Simulation summary

Calculations on hexagonal Er<sub>4</sub>P<sub>3</sub>I (P6<sub>3</sub>/mmc) with DFT (r2SCAN) yield a ρ of 7.80 g/cc, a formation energy ΔE<sub>cp</sub> relative to the most competing phases of 48 meV atom⁻¹ and a N(E<sub>F</sub>) of 0.49 per eV per atom.

Calculations on zinc-blende BePo with r2SCAN+rVV10 yield a ρ of 7.22 g/cc, a formation energy ΔE<sub>cp</sub> relative to the most competing phases of -111 meV atom⁻¹ and a cohesive energy of 3.28 eV per atom. When BePo (F-43m) is measured, the density is 7.3 g/cm³ (sphalerite).

Calculations on a (001)-oriented orthorhombic Sc<sub>3</sub>Co<sub>2</sub>Ga<sub>9</sub> surface (Immm) with DFT (r2SCAN) yield a r2SCAN E<sub>ads</sub>(H<sub>2</sub>O, molecular) of -0.96 eV.

Calculations on orthorhombic Fe<sub>4</sub>Ni (Fmmm) with DFT (r2SCAN) yield an E<sub>surf</sub> for the lowest-energy termination of the most easily formed face of 2.07 J/m^2 and an electron work function for the energetically most favorable surface orientation and termination of 4.75 eV.

With DFT (r2SCAN), we obtain for TbY2Pd (Pnma) a modulus of rigidity of 19 GPa and a tensile modulus of 50 GPa.

Calculations on orthorhombic La<sub>3</sub>Mg<sub>4</sub>In<sub>4</sub> (Immm) with DFT (r2SCAN) yield a ρ of 5.36 g/cc, a formation energy ΔE<sub>cp</sub> relative to the most competing phases of -18 meV atom⁻¹, a cohesive energy of 3.09 eV per atom and a N(E<sub>F</sub>) of 0.32 per eV per atom.

With r2SCAN+rVV10, we obtain for CH3ON5 (Cc) a magnetic moment per atom of 0.00 μ_B/atom.

Calculations on Cs8Cd7In8RuF48 (Cm, monoclinic) with DFT (r2SCAN) yield a heat of formation of -2.74 eV per atom.

With hybrid DFT (HSE06), we obtain for Dy3S2Cl5 (Pnma) (remark: 4f levels left out) a calculated band-gap energy of 4.33 eV.

With DFT (r2SCAN), we obtain for Ti4C3Bi (R-3m) (remark: the magnetic order is undecided) a magnetic moment per atom of 0.10 μ_B/atom.

Calculations on a (0001)-oriented trigonal SrMg<sub>2</sub>Bi<sub>2</sub> surface (P-3m1) with DFT (r2SCAN) yield an E<sub>surf</sub> of 0.53 J/m^2.

With DFT (r2SCAN), we obtain for V6IrGa (Pm-3) a ρ of 8.79 g/cc, a formation energy ΔE<sub>cp</sub> relative to the most competing phases of 12 meV atom⁻¹, a cohesive energy of 5.14 eV per atom and a N(E<sub>F</sub>) of 0.93 per eV per atom.

With an optimally tuned hybrid with spin-orbit coupling, we obtain for rhombohedral PbSn(BO<sub>3</sub>)<sub>2</sub> (R-3) a calculated band-gap energy of 5.72 eV.

With DFT (r2SCAN), we obtain for a (11-20)-oriented rhombohedral Ba<sub>7</sub>Sn(BO<sub>3</sub>)<sub>6</sub> surface (R-3) an E<sub>surf</sub> of 0.76 J/m^2.

With DFT (r2SCAN), we obtain for a (201)-oriented orthorhombic ScNiB<sub>2</sub> surface (Pnma) (spin-unpolarized) an E<sub>vac</sub> − E<sub>F</sub> of 3.93 eV.

Calculations on orthorhombic Y<sub>2</sub>Ir (Pnma) with DFT (r2SCAN) yield a magnetic moment per atom of 0.00 μ_B/atom.

With r2SCAN (on a learned potential's structures, which DFT didn't relax again where its forces were small, with any size correction from that potential's own relaxations), we obtain for hexagonal BaTiO<sub>3</sub> (P6<sub>3</sub>/mmc) (ion: O, by: vacancy, directions: 1) a V_O hopping barrier E<sub>mig</sub> for the easiest percolating pathway of 1.45 eV.

Calculations on monoclinic USb<sub>2</sub>O<sub>6</sub> (C2/m) with hybrid DFT (HSE06) yield a calculated direct gap E<sub>g</sub>^dir of 2.63 eV.

With r2SCAN, Reuss's bound at 300 K, we obtain for tetragonal TiNbC<sub>2</sub> (I4<sub>1</sub>/amd) a r2SCAN-calculated K<sub>Reuss</sub> at room temperature of 279.5 GPa.

Calculations on tetragonal CsRu<sub>2</sub>S<sub>2</sub> (I4/mmm) with DFT (r2SCAN) yield a modulus of rigidity of 43 GPa and a tensile modulus of 108 GPa.

Calculations on orthorhombic Rb<sub>2</sub>CuTaS<sub>4</sub> (Fddd) with DFT (r2SCAN) yield an average volume per atom of 28.6 A^3/atom. Measurements on it find a volume of 28.19 Å³/atom (diffraction).

Calculations on a (110)-oriented cubic Ru<sub>2</sub>AlGe surface (Fm-3m) with RPBE yield a RPBE-calculated adsorption energy E<sub>ads</sub> for OH of -0.20 eV.

Calculations on pyrochlore Sc<sub>2</sub>Si<sub>2</sub>O<sub>7</sub> (Fd-3m) with DFT (r2SCAN) yield a modulus of rigidity of 165 GPa and a tensile modulus of 410 GPa. Experiment gives Sc2Si2O7 (beta (type C), C2/m) a Young's modulus of 229 GPa (ceramic, 300 K, nanoindentation).

With r2SCAN+rVV10, we obtain for Ba2SiS4 (P21/m) a heat of formation of -1.92 eV per atom.